## Bi4Te5 [C2/m]
r²SCAN+rVV10 results
E_f: -0.25 eV/atom
measured: Bi4Te5 (P-3m1): formation enthalpy -149.2 kJ/mol, or -0.1718 eV/atom (powder, 298 K, EMF of concentration cells)

## Fe2Ga2Ge3 [P4/nmm]
DFT (r2SCAN) results
E_f: 0.08 eV/atom

## CuFeNbO6 [P-1]
r²SCAN+U results
E_f: -1.79 eV/atom

## Mn2O5Si [I4_1/a]
r²SCAN+U results
E_f: -2.36 eV/atom

## AuCr2O4Sb [R3]
r²SCAN+U+rVV10 results
E_f: -1.76 eV/atom

## MgSe [P6_3/mmc], NM calculation
r²SCAN+rVV10 results
E_f: -1.41 eV/atom
measured: MgSe (phase not stated): formation enthalpy -65.2 kcal/mol (298 K)

## Ga2O3 [C2/c]
r²SCAN+U results
E_f: -2.17 eV/atom
measured: Ga2O3 (C2/m): formation enthalpy -1080 kJ/mol (298 K)

## Cs13Fe17O32 [I-4]
r²SCAN+U results
E_f: -1.61 eV/atom

## CuSc2O4 [P21/c]
DFT (r2SCAN) results
E_f: -2.91 eV/atom

## FeScGaAlN4 [Cm]
DFT (r2SCAN) results
E_f: -1.06 eV/atom

## B2Fe2Y [I4/mmm]
DFT (PBEsol) results
E_f: -0.49 eV/atom

## Mo5Si2 [Pm]
DFT (r2SCAN) results
E_f: -0.31 eV/atom

## GaO8RhSb2 [Imm2]
r²SCANh results
E_f: -1.57 eV/atom

## MnO6SrW [Pmmm]
r²SCAN+U results
E_f: -2.33 eV/atom

## InN3Nb2 [P-6m2], NM calculation
DFT (r2SCAN) results
E_f: -0.79 eV/atom

## Co2Zn3Sb4 [P-1]
r²SCAN+rVV10 results
E_f: -0.01 eV/atom

## Au2MoO4(CO2) [I4/mcm]
r²SCAN+rVV10 results
E_f: -0.94 eV/atom

## CoO6PSb [P312]
r²SCAN+U+rVV10 results
E_f: -1.73 eV/atom

## Co5In11Ni2 [F222]
DFT (r2SCAN) results
E_f: -0.01 eV/atom

## Fe2PdS4 [P-4m2]
r²SCAN+rVV10 results
E_f: -0.47 eV/atom

## simple cubic Bi, NM calculation
r²SCAN+rVV10 results
E_f: 0.05 eV/atom

## CrFeTe5 [P2_1/c]
r²SCAN+rVV10 results
E_f: -0.17 eV/atom

## Co2FePd3 [Cmmm]
DFT (r2SCAN) results
E_f: -0.03 eV/atom

## IrNi11Ta6Te12 [Cm]
r²SCAN+rVV10 results
E_f: -0.39 eV/atom